{"compound": "ordered In0.5GaAl0.5PN", "space_group": "P2, No. 3", "system": "uniaxially strained by +2% along [010], zero transverse strain", "method": "PBEsol", "computed bandgap energy [eV]": 0.00}
{"compound": "AuAgZn2In2", "space_group": "P3m1, No. 156", "system": "in the AuAgCu2In2 lattice", "method": "PBEsol", "density of states within about 0.2 eV of the Fermi energy [states/eV per atom]": 0.320}
{"compound": "TiMnPd6", "space_group": "P4/mmm", "method": "PBEsol", "bulk modulus B [GPa]": 193}
{"compound": "BaLi4Sb2", "space_group": "R-3m, No. 166", "method": "HSE06", "computed bandgap energy [eV]": 1.01}
{"compound": "MgTl2HfTe4", "space_group": "P42/mcm, No. 132", "method": "SCAN", "remark": "doubtful: it includes the strain energy of another functional's geometry", "formation energy [eV/atom]": -0.52}
{"compound": "ordered PbCd2Se1.5Te1.5", "space_group": "Cm, No. 8", "system": "P = 3 GPa", "method": "B3PW91", "computed direct gap Eg,dir [eV]": 2.083}
{"compound": "MoSnS4", "space_group": "Pmmn, No. 59", "method": "r²SCAN", "remark": "doubtful: it includes the strain energy of another functional's geometry", "formation energy [eV/atom]": -0.40}
{"compound": "Fe3Si", "space_group": "Fm-3m, No. 225", "method": "PBEsol+DMFT", "largest screened d-shell local moment in the paramagnetic phase [μ_B]": 2.307, "largest equal-time local magnetic moment of any d shell [μ_B]": 2.582}
{"compound": "SnMo3S2Se6", "space_group": "P-6m2, No. 187", "method": "rev-vdW-DF2", "V/N [Å³/atom]": 20.9}
{"compound": "Fe2Co5Ni5", "space_group": "C2/m", "system": "+1% biaxial strain in the (010) plane", "method": "PBEsol", "density of states within about 0.4 eV of the Fermi energy [states/eV per atom]": 1.064, "spin polarization P close to the Fermi level [%]": -57.71, "largest on-site spin moment [μ_B]": 2.670, "E_strain [meV per atom]": 1.797, "mean in-plane stress σ∥ (positive = tensile) [GPa]": 2.690}
{"compound": "Cu2GeTe3", "space_group": "Cm", "system": "Cm order", "method": "r²SCAN", "calculated density [g/cm³]": 5.968, "avg. NN distance rNN [Å]": 2.560, "cell parameter a [Å]": 7.386, "length of lattice vector b [Å]": 12.71, "unit-cell edge length c [Å]": 7.324, "∠(a, c) of the conventional cell [deg]": 109.5, "lab value": "Cu2GeTe3 (phase not stated): density = 5.92 g/cm³"}
{"compound": "Cd5Be2STe6", "space_group": "Cm, No. 8", "method": "PBEsol", "V/N [Å³/atom]": 28.9}
{"compound": "YLuAl2O6", "space_group": "P-3m1, No. 164", "method": "r²SCAN", "computed bandgap energy [eV]": 4.25}
{"compound": "Ni2SiSe4", "space_group": "Fd-3m, No. 227", "method": "optPBE-vdW", "V/N [Å³/atom]": 19.7}
{"compound": "Sr2HfPtO6", "space_group": "C2/m, No. 12", "method": "MACE-MPA-0 (machine-learned potential)", "bulk modulus B [GPa]": 159}
{"compound": "ordered Ta0.5Nb2.5Ir", "space_group": "P-4m2, No. 115", "method": "N12", "computed bandgap energy [eV]": 0.00}
{"compound": "BeO", "space_group": "P42/mnm, No. 136", "system": "uniaxially strained by -1% along [100]", "method": "PBEsol", "V/N [Å³/atom]": 7.1, "lab value": "unstrained BeO (P42/mnm): volume = 6.97 Å³/atom (diffraction)"}
{"compound": "Zr6MnSn2", "space_group": "P-62m", "system": "at 6 GPa", "method": "HSE06", "computed bandgap energy [eV]": 0.00}
{"compound": "TiNi2Al5", "space_group": "Cm, No. 8", "method": "HSE06", "formation energy [eV/atom]": -0.39}
{"compound": "ordered Ta0.5Nb0.5Au4Ag", "space_group": "P4/mmm, No. 123", "method": "r²SCAN", "density of states within about 0.4 eV of the Fermi energy [states/eV per atom]": 0.447}
{"compound": "Ni5GaP", "space_group": "P4/mmm", "system": "-1% biaxial strain in the (100) plane", "method": "LDA", "density of states within about 0.2 eV of the Fermi energy [states/eV per atom]": 0.169, "E_strain [meV per atom]": 2.445, "mean in-plane stress σ∥ (positive = tensile) [GPa]": -3.645}
{"compound": "Xe", "space_group": "Fmmm, No. 69", "method": "rVV10", "absorption edge at α = 10 μm⁻¹ [eV]": 6.411, "power reflection coefficient at 589 nm [%]": 6.043, "optical constant n at 589 nm": 1.652, "imaginary refractive index (589 nm)": 0.000, "optical constant n at 193 nm": 2.091, "imaginary refractive index (193 nm)": 0.154, "lab value": "Xe (solid, Fm-3m): refractive index = 1.443 (at 546.1 nm, solid at the triple point)"}
{"compound": "MoRh3Al2", "space_group": "P4/mmm", "system": "+1.5% uniaxial strain along [001]", "method": "PBEsol", "remark": "doubtful: the average over energy may be far from the value at the Fermi level itself, and can even change the other way", "density of states within about 0.2 eV of the Fermi energy [states/eV per atom]": 0.413}
{"compound": "YIn3AlN5", "space_group": "Imm2, No. 44", "system": "in the ScIn3AlN5 lattice", "method": "PBEsol", "hole effective mass (harmonic mean over directions) [m0]": 0.606, "G_VRH [GPa]": 39.81, "aggregate Young's modulus Y (VRH) [GPa]": 110.8, "Voigt-Reuss-Hill Poisson ratio ν_VRH": 0.392, "polycrystalline P-wave velocity [km/s]": 5.993}
{"compound": "NaAuI6", "space_group": "P-1, No. 2", "method": "r²SCAN", "CBM effective mass [m0]": 1.63}
{"compound": "Li3NbO4", "space_group": "I-42m, No. 121", "method": "AM05", "remark": "doubtful", "hole effective mass (harmonic mean over directions) [m0]": 2.290}
{"compound": "Ca2CoAlO6", "space_group": "C2/m, No. 12", "method": "OFR2", "density of states within about 0.2 eV of the Fermi energy [states/eV per atom]": 0.468, "spin polarization P close to the Fermi level [%]": -99.02, "largest on-site spin moment [μ_B]": 1.003}
{"compound": "ordered Ge0.5Si3.5C", "space_group": "Cm, No. 8", "method": "GFN1-xTB (tight binding)", "remark": "doubtful: so small a gap may close between the k-points", "computed bandgap energy [eV]": 0.08}
{"compound": "ordered Sn0.4Ge0.3Si0.3", "space_group": "Imm2, No. 44", "system": "biaxial ε∥ = -3%, (001) plane", "method": "GFN1-xTB (tight binding)", "E_strain [meV per atom]": 12.11, "mean in-plane stress σ∥ (positive = tensile) [GPa]": -2.319}
{"compound": "MgZn5S3Te3", "space_group": "P3m1, No. 156", "system": "uniaxially strained by +0.75% along [11-20]", "method": "PBEsol", "cell parameter a [Å]": 4.085, "unit-cell edge length c [Å]": 19.91, "calculated density [g/cm³]": 4.766, "avg. NN distance rNN [Å]": 2.454, "distance from zinc to the closest atom in its first coordination shell [Å]": 2.312, "maximum first-shell bond length around zinc [Å]": 2.635}
{"compound": "Rb2SiH5F", "space_group": "I4mm, No. 107", "method": "HSE06", "computed direct gap Eg,dir [eV]": 4.229, "G_VRH [GPa]": 9.27, "aggregate Young's modulus Y (VRH) [GPa]": 23.57, "elastic modulus C11 [GPa]": 32.93, "elastic modulus C12 [GPa]": 11.88, "elastic modulus C13 [GPa]": 10.19}
{"compound": "PbFCl-type LaSF", "system": "biaxial ε∥ = +1%, (001) plane", "method": "PBEsol", "remark": "without LO-TO splitting", "ω_max(Γ) [1/cm]": 334}